- Pt2Al3 (space group P-3m1), W substituting for Pt, 1 in 18: r²SCAN unit-cell edge length a 4.214 Å, c-axis length 5.220 Å, average bond length at the dopant site (11 nearest neighbors) 2.694 Å, change in average atomic volume 0.737 %
- As3 Ga4 In4 Sb5 (space group Pmm2): r²SCAN unit-cell edge length a 4.360 Å, b lattice parameter 4.373 Å, c-axis length 24.75 Å
- Cd8 Se1 Te7 (space group R3m), chlorine atom occupying a tellurium lattice site (Cl_Te) (site 5 of 7), Cl doping level: 14.3%: r²SCAN unit-cell edge length a 4.610 Å, c-axis length 89.29 Å, average bond length at the dopant site (4 nearest neighbors) 2.768 Å, change in average atomic volume -0.523 %
- Ag1 Cu4 Dy1 (space group F-43m), indium atom occupying a silver lattice site (In_Ag), 1 out of 4: PBEsol unit-cell edge length a 7.057 Å, average bond length at the dopant site (16 nearest neighbors) 2.972 Å, change in average atomic volume 1.171 %
- Se4 Ta1 W1 (space group P-6m2): r²SCAN+rVV10 unit-cell edge length a 3.382 Å, c-axis length 13.06 Å
- As2 Cs1 Mg4 P1 (space group P4/mmm): r²SCAN unit-cell edge length a 4.433 Å, c-axis length 10.73 Å
- polar orthorhombic ZrO2: r²SCAN unit-cell edge length a 5.287 Å, b lattice parameter 5.073 Å, c-axis length 5.098 Å; vs observed: a = 5.26, b = 5.068, c = 5.077 Å (diffraction, on the paper's own axes)
- Ca1 O3 Ti1 (space group Imma), nitrogen atom occupying an oxygen lattice site (N_O) (4-fold site), 1 out of 24: r²SCAN unit-cell edge length a 5.444 Å, b lattice parameter 7.602 Å, c-axis length 5.446 Å, average bond length at the dopant site (2 nearest neighbors) 1.984 Å, change in average atomic volume 0.688 %
- Al1 Ga1 La1 Zn2, slab model of the (100) surface, thickness ≈ 10 Å, indexed as {100} in the underlying tetragonal cell: PBEsol unit-cell edge length a 4.215 Å, b lattice parameter 10.79 Å, average nearest-neighbor distance 2.654 Å, z_max − z_min of the atomic positions 8.697 Å
- Ir1 O6 Sr4 (space group R-3c), cadmium atom occupying an iridium lattice site (Cd_Ir), 1 out of 4: r²SCAN unit-cell edge length a 9.855 Å, c-axis length 11.88 Å, average bond length at the dopant site (6 nearest neighbors) 2.316 Å, change in average atomic volume 2.400 %
- MgPt6Bi (space group P4/mmm), Co substituting for Pt (next to 4 Mg and 8 Pt), 1 in 24: r²SCAN unit-cell edge length a 4.002 Å, c-axis length 8.123 Å, average bond length at the dopant site (12 nearest neighbors) 2.754 Å, change in average atomic volume -0.423 %
- La9In3O2 (space group P-3m1), Sn substituting for In (site 2 of 2), 1 in 6: r²SCAN unit-cell edge length a 7.217 Å, c-axis length 8.880 Å, average bond length at the dopant site (12 nearest neighbors) 3.601 Å, change in average atomic volume -0.250 %
- Co2 Sc5 Te1 (space group Fmmm), vanadium atom occupying a scandium lattice site (4-fold site), 1 out of 20: r²SCAN unit-cell edge length a 9.494 Å, b lattice parameter 9.586 Å, c-axis length 13.76 Å, average bond length at the dopant site (4 nearest neighbors) 2.326 Å, change in average atomic volume -1.473 %
- Au2 Mn1 (space group Pnma), zinc atom occupying a manganese lattice site (Zn_Mn), 1 out of 8: PBEsol unit-cell edge length a 5.676 Å, b lattice parameter 3.985 Å, c-axis length 8.507 Å, average bond length at the dopant site (12 nearest neighbors) 2.826 Å, change in average atomic volume 0.075 %
- tetra-auricupride (AuCu), tungsten atom occupying a copper lattice site (W_Cu), 1 out of 16: r²SCAN unit-cell edge length a 2.910 Å, c-axis length 3.470 Å, average bond length at the dopant site (12 nearest neighbors) 2.771 Å, change in average atomic volume 1.174 %
- Ge4 Ni2 Pd1 Pt1 (space group Pm): r²SCAN unit-cell edge length a 5.514 Å, b lattice parameter 3.556 Å, c-axis length 6.048 Å, ρ_calc 9.933 g/cm^3, average nearest-neighbor distance 2.394 Å, conventional-cell β 90.19 degrees
- Ag1 Si1 Sr1 (space group I-4m2), gold atom occupying a silver lattice site (Au_Ag), 1 out of 10: r²SCAN unit-cell edge length a 4.447 Å, c-axis length 15.19 Å, average bond length at the dopant site (3 nearest neighbors) 2.593 Å, change in average atomic volume -0.327 %
- orthorhombic V2O5 (space group Pmmn), zirconium atom occupying a vanadium lattice site (Zr_V), 1 out of 8: r²SCAN unit-cell edge length a 3.543 Å, b lattice parameter 12.20 Å, c-axis length 4.112 Å, average bond length at the dopant site (5 nearest neighbors) 2.070 Å, change in average atomic volume -0.317 %
- Co9 Mo1 Ta2 (space group P4/mmm): r²SCAN unit-cell edge length a 3.585 Å, c-axis length 10.74 Å
- In1 Pd2 S3 (space group P-3m1): r²SCAN unit-cell edge length a 7.187 Å, c-axis length 5.100 Å
- K2 Nb1 O6 Ti1 (space group P4mm): r²SCAN unit-cell edge length a 3.960 Å, c-axis length 8.045 Å
- Ga2 In4 P3 Sb3 (space group P1): r²SCAN unit-cell edge length a 4.287 Å, b lattice parameter 8.664 Å, c-axis length 9.620 Å
- Al1 Ca1 Ge1 Pd1 (space group R3m): r²SCAN unit-cell edge length a 4.283 Å, c-axis length 15.76 Å, ρ_calc 4.899 g/cm^3, average nearest-neighbor distance 2.664 Å, average distance between Pd and its 6 nearest neighbours 2.583 Å
- Fe1 Nb1 Rh6 (space group P4/mmm), manganese atom occupying an iron lattice site (Mn_Fe), 1 out of 4: r²SCAN unit-cell edge length a 5.416 Å, c-axis length 3.827 Å, average bond length at the dopant site (12 nearest neighbors) 2.711 Å, change in average atomic volume 0.275 %
- Cu9 Ga2 Sc1 (space group R-3m), aluminum atom occupying a gallium lattice site (Al_Ga), 1 out of 8: PBEsol unit-cell edge length a 4.818 Å, c-axis length 23.51 Å, average bond length at the dopant site (16 nearest neighbors) 2.862 Å, change in average atomic volume -0.124 %
- BiAt (space group C2/m), P substituting for Bi (5-fold site), 1 in 12: r²SCAN+D3(BJ) unit-cell edge length a 15.17 Å, b lattice parameter 4.382 Å, c-axis length 10.72 Å, average bond length at the dopant site (5 nearest neighbors) 2.887 Å, change in average atomic volume -2.100 %
- C7 Ge1 Si8 (space group Pmm2): r²SCAN unit-cell edge length a 3.140 Å, b lattice parameter 6.400 Å, c-axis length 9.055 Å
- Mo7 Nb1 (space group P4/mmm), vanadium atom occupying a molybdenum lattice site (site 1 of 4), 1 out of 28: r²SCAN unit-cell edge length a 4.469 Å, c-axis length 6.326 Å, average bond length at the dopant site (8 nearest neighbors) 2.717 Å, change in average atomic volume -0.522 %
- ScHfRuCo (space group F-43m): r²SCAN (remark: doubtful: the cells may be in different spin or electronic states, so their differences needn't come from the stated change) unit-cell edge length a 6.336 Å
- AgCu5Zn4 (space group P4/mmm), Li substituting for Ag, 1 in 4: r²SCAN (remark: doubtful: the k-mesh, or the interpolation on it, may be too coarse) unit-cell edge length a 2.733 Å, c-axis length 17.08 Å, average bond length at the dopant site (14 nearest neighbors) 2.830 Å
- MgScAu2 (space group P63/mmc): r²SCAN unit-cell edge length a 4.546 Å, c-axis length 8.593 Å, ρ_calc 10.00 g/cm^3, average nearest-neighbor distance 2.768 Å, shortest interatomic distance 2.728 Å
- In2 Na2 S6 Si1 (space group Cc), iodine atom occupying a sulfur lattice site (I_S) (site 1 of 6), 1 out of 24: HSE06 unit-cell edge length a 12.14 Å, b lattice parameter 8.042 Å, c-axis length 12.58 Å, average bond length at the dopant site (4 nearest neighbors) 3.047 Å, change in average atomic volume 3.519 %